Computed values

DFT-PBEsol gives Mg3S2Se (R3m, no. 160) a calculated direct gap E_g,dir of 2.696 eV.

DFT (LDA) predicts that C26H12F2N2O4 (P21/c, no. 14) (under an applied pressure of 1 GPa) has a calculated direct gap E_g,dir of 1.512 eV.

optB88-vdW gives C10H2Br2O2S2 (C2/c, no. 15) a calculated direct gap E_g,dir of 0.830 eV.

DFT-r2SCAN gives Ba2CdAs2 (barium cadmium arsenide) (Ibam, no. 72) (at the lattice parameters of Ba2MgAs2) a calculated direct gap E_g,dir of 1.131 eV.

HSE06+D3 predicts that CClSb (I4mm, no. 107) has a calculated direct gap E_g,dir of 3.364 eV, an elastic constant C11 of 2.32 GPa, an elastic constant C12 of 3.06 GPa, an elastic constant C13 of 1.40 GPa, an elastic constant C33 of 4.65 GPa and an elastic constant C44 of -0.89 GPa.

HSE06+D3(BJ) predicts that C20H8N2S4 (P21, no. 4) has a calculated direct gap E_g,dir of 2.547 eV and a direction-averaged hole mass m_h (harmonic mean) of 5.052 mₑ.

DFT-HSE06 predicts that AlB3As4 (R3m) (+2% uniaxial strain along [1-100]) has a calculated direct gap E_g,dir of 1.454 eV, an energy relative to the unstrained structure of 4.415 meV atom⁻¹ and a uniaxial stress (tension positive) of 4.483 GPa.

DFT-HSE06 gives Y3Sc2InN6 (yttrium scandium indium nitride) (Pmm2, no. 25) a calculated direct gap E_g,dir of 1.540 eV.

DFT-HSE06 gives SrZrTi2O7 (strontium zirconium titanium oxide) (C2, no. 5) (at the lattice parameters of CaZrTi2O7) a calculated direct gap E_g,dir of 5.500 eV and a direction-averaged hole mass m_h (harmonic mean) of 1.917 mₑ.

DFT-r2SCAN predicts that ordered PbMg3Se2Te1.5S0.5 (Fmm2, no. 42) (-3% biaxial strain parallel to (001), zero out-of-plane strain) has a calculated direct gap E_g,dir of 1.614 eV.

DD-PBE0 gives C22H18O2 (P-1, no. 2) (under an applied pressure of 3 GPa) a calculated direct gap E_g,dir of 4.040 eV.

DFT-HSE06 predicts that GaAl2P3 (gallium aluminum phosphide) (P3m1, no. 156) (-1.6% uniaxial deformation along [0001]) has a calculated direct gap E_g,dir of 2.782 eV.

DFT-HSE06 predicts that ordered Hf0.5Zr0.25Ti0.25O2 (C2/m, no. 12) (+1% (001) biaxial strain) has a calculated direct gap E_g,dir of 4.125 eV, a direction-averaged hole mass m_h (harmonic mean) of 2.021 mₑ, an energy relative to the unstrained structure of 2.302 meV atom⁻¹ and a mean biaxial stress (tension positive) of 3.314 GPa.

HSE06+D3(BJ) gives BaP2O4H4 (Ccce, no. 68) (-1% uniaxial deformation along [001]) a calculated direct gap E_g,dir of 6.775 eV and a direction-averaged hole mass m_h (harmonic mean) of 1.470 mₑ.

HSE12 gives BiSbSe2Te (P3m1, no. 156) a calculated direct gap E_g,dir of 0.961 eV. In the lab, BiSbSe2Te (tetradymite solid solution, R-3m) shows a band gap of 0.3 eV (77 K, scanning tunneling spectroscopy).

HSEsol gives C4H20B4Cl2N2O6 (P-1, no. 2) (under an applied pressure of 1 GPa) a calculated direct gap E_g,dir of 5.320 eV.

DFT-PBEsol predicts that ordered Zr0.5Ti0.5GeO4 (I-4, no. 82) (+1.2% (001) biaxial strain) has a calculated direct gap E_g,dir of 2.603 eV.

HSE06@PBE gives GaN (gallium nitride) (P63/mmc, no. 194) a calculated direct gap E_g,dir of 2.892 eV. Experiment gives GaN (wurtzite, P63mc) a band gap of 3.4 eV (at Γ).

DFT-PBEsol gives Li3AuTe2 (lithium gold telluride) (I4132, no. 214) a calculated direct gap E_g,dir of 1.429 eV.

HSE06+D3 predicts that C2Cl3N (Cmc21, no. 36) (under an applied pressure of 3 GPa) has a calculated direct gap E_g,dir of 6.019 eV and a direction-averaged hole mass m_h (harmonic mean) of 1.762 mₑ.

HISS predicts that Na4TeO5 (I4, no. 79) (at the lattice parameters of Ag4TeO5) has a calculated direct gap E_g,dir of 4.512 eV.

GW (G0W0 from HSE06) gives Ag2CdSnS4 (silver cadmium tin sulfide) (Ama2, no. 40) a calculated direct gap E_g,dir of 1.175 eV.

LAK predicts that thortveitite-type In2Si2O7 has a calculated direct gap E_g,dir of 3.814 eV.

DFT-r2SCAN gives SrNiCl6 (strontium nickel chloride) (R-3, no. 148) a calculated direct gap E_g,dir of 0.978 eV.